compound, space group, system, measured, functional, V/N [Å³/atom]
In2GaAlN4, P3m1, P3m1 order with 20% unlike pairs, -, PET-OMAD-S (machine-learned potential), 13.2
L12 LuPd3, -, -, volume 16.43 Å³/atom (diffraction), r2SCAN, 16.7